Mg3Zn3S2Te3Se in Cm | HSE06 | hole mass (harmonic mean over directions) 0.529 m_e | energy of mixing from Mg3Zn3S2Te4 and Mg3Zn3S2Se4 in the Cm structure 16.47 meV/atom
TiSn3S8 in R-3m | PBEsol | hole mass (harmonic mean over directions) 0.810 m_e | shear modulus (Hill average) 25.44 GPa | Young's modulus (Hill average) 63.25 GPa | elastic constant C11 75.33 GPa | elastic constant C12 22.76 GPa
RbGaCl3 in C2/m | PBEsol | hole mass (harmonic mean over directions) 2.625 m_e | shear modulus (Hill average) 2.72 GPa | Young's modulus (Hill average) 7.30 GPa | Poisson's ratio (Hill average) 0.342 | longitudinal speed of sound in a polycrystal 2.040 km/s | transverse speed of sound in a polycrystal 1.000 km/s
RbAg2RhF6 in R-3 | SCAN+rVV10 | hole mass (harmonic mean over directions) 6.787 m_e
defect chalcopyrite CdGa2S4 in I-4 | PBEsol | hole mass (harmonic mean over directions) 0.471 m_e | shear modulus (Hill average) 22.82 GPa | Young's modulus (Hill average) 57.79 GPa | elastic constant C11 60.17 GPa | elastic constant C12 27.13 GPa | elastic constant C13 34.64 GPa [experiment: hole mass = 0.59 m_e (single crystal, 10 K, analysis of measured exciton spectra)]
Ba3Sr3AsP2Br3 in Cm | GAM (remark: doubtful) | hole mass (harmonic mean over directions) 2.638 m_e
BaAgBiSeS2 in Pm | HISS (remark: doubtful) | hole mass (harmonic mean over directions) 1.888 m_e
BaSrB2S5 in P1 | TASK | hole mass (harmonic mean over directions) 1.213 m_e
Hf2ThO3I6 in Cm | HSE06+D3(BJ) | hole mass (harmonic mean over directions) 0.390 m_e | shear modulus (Hill average) 24.41 GPa | Young's modulus (Hill average) 63.63 GPa | highest zone-centre vibration of the computed cell 495.0 cm⁻¹ | energy of mixing from ThOI2 and HfOI2 in the R3m structure 17.95 meV/atom | Poisson's ratio (Hill average) 0.303
YAuSTe in R-3m | r2SCAN | hole mass (harmonic mean over directions) 0.653 m_e
K4Pd2S3O3 in Cm | AM05 (remark: doubtful) | hole mass (harmonic mean over directions) 2.694 m_e
ScSb3Se4S2 in Pm | r2SCAN-L | hole mass (harmonic mean over directions) 0.330 m_e